crystal  symmetry  expt.  method  volume [Å³/atom]
Ca3CdO4  Cmmm  -  r2SCAN+rVV10  13
Mn7O20Sr7  P2/m  -  r2SCAN+U  11
rock-salt PSc  Fm-3m  volume = 18.74 Å³/atom (diffraction)  r²SCAN  19
AlKTe2  I4/mcm  -  r²SCAN  33
Cu4Te4Zr  P-43m  -  r²SCAN  25
ZnAlSbTe  Pmn21  -  r2SCAN+rVV10  29
Ba5Nb4O15  P-3m1  volume = 14.28 Å³/atom (298 K, diffraction)  HSE06  14
layered perovskite Nb2O7Sr2  Cmc21  volume = 13.58 Å³/atom (diffraction)  HSE06  14
ZrSnO4  P2/c  -  r²SCAN  12
O20Sn7Ti3  Cmmm  -  r2SCAN+rVV10  12
CaY  R-3m  -  optB86b-vdW  35
Na2Te3Zr  C2/m  -  r²SCAN  30
Y2CuSe  R-3m  -  r2SCAN+rVV10  24
Al10O19Si2  Pm  -  r²SCAN  11
B3O6Sm  C2/c  volume = 10.00 Å³/atom (diffraction)  HSE06  10
Ga2GeSe  I-42d  -  r2SCAN+rVV10  23